{"compound": "La3ScO6", "space_group": "P3m1", "method": "PBEsol", "computed band gap [eV]": 3.3}
{"compound": "zinc-blende CdS", "space_group": "F-43m", "method": "MS2", "computed smallest direct gap [eV]": 1.437, "expt.": "band gap 2.4 eV (sphalerite)"}
{"compound": "macedonite (TiPbO3)", "system": "+4.5% strain applied along the [110] axis", "method": "PBEsol", "remark": "doubtful", "computed smallest direct gap [eV]": 1.708}
{"compound": "Al2SbAs", "space_group": "P-4m2, #115", "method": "PBE", "formation energy [eV per atom]": -0.3}
{"compound": "Mo5Ta", "space_group": "Cmmm, #65", "system": "ε_biax = -1% in the (001) plane", "method": "vdW-DF-cx", "remark": "doubtful: the average over energy may be far from the value at the Fermi level itself, and can even change the other way", "density of states within about 0.2 eV of the Fermi level [states/eV per atom]": 0.536}
{"compound": "TaVGe4", "space_group": "Pmc2_1, #26", "system": "+1% strain applied along the [001] axis", "method": "rSCAN", "density of states within about 0.4 eV of the Fermi level [states/eV per atom]": 0.535}
{"compound": "Pb5C3Ge2", "space_group": "P3m1, #156", "method": "PBEsol", "formation energy [eV per atom]": 1.1}
{"compound": "HgCdSeTe", "space_group": "R3m, #160", "system": "under 3 GPa", "method": "PBE", "remark": "without LO-TO splitting", "highest zone-center phonon [cm⁻¹]": 166}
{"compound": "P2O3", "space_group": "Fd-3m, #227", "method": "LDA", "remark": "doubtful: it includes the strain energy of another functional's geometry", "formation energy [eV per atom]": -1.7, "expt.": "P4O6 (P21/m): formation enthalpy -1600 kJ/mol, or -1.7 eV/atom (bomb combustion calorimetry)"}
{"compound": "SnZnSe2", "system": "sheet", "method": "r²SCAN", "remark": "doubtful", "ionization energy [eV]": 5.5}
{"compound": "MoVSe3S", "space_group": "P3m1, #156", "method": "LDA", "computed band gap [eV]": 0.0}
{"compound": "MoW3S8", "space_group": "Imm2, #44", "system": "-1% strain applied along the [100] axis", "method": "PBE+D3(BJ)", "longest distance from W to its first shell of neighbours [Å]": 2.410, "mean transverse strain [%]": 0.168}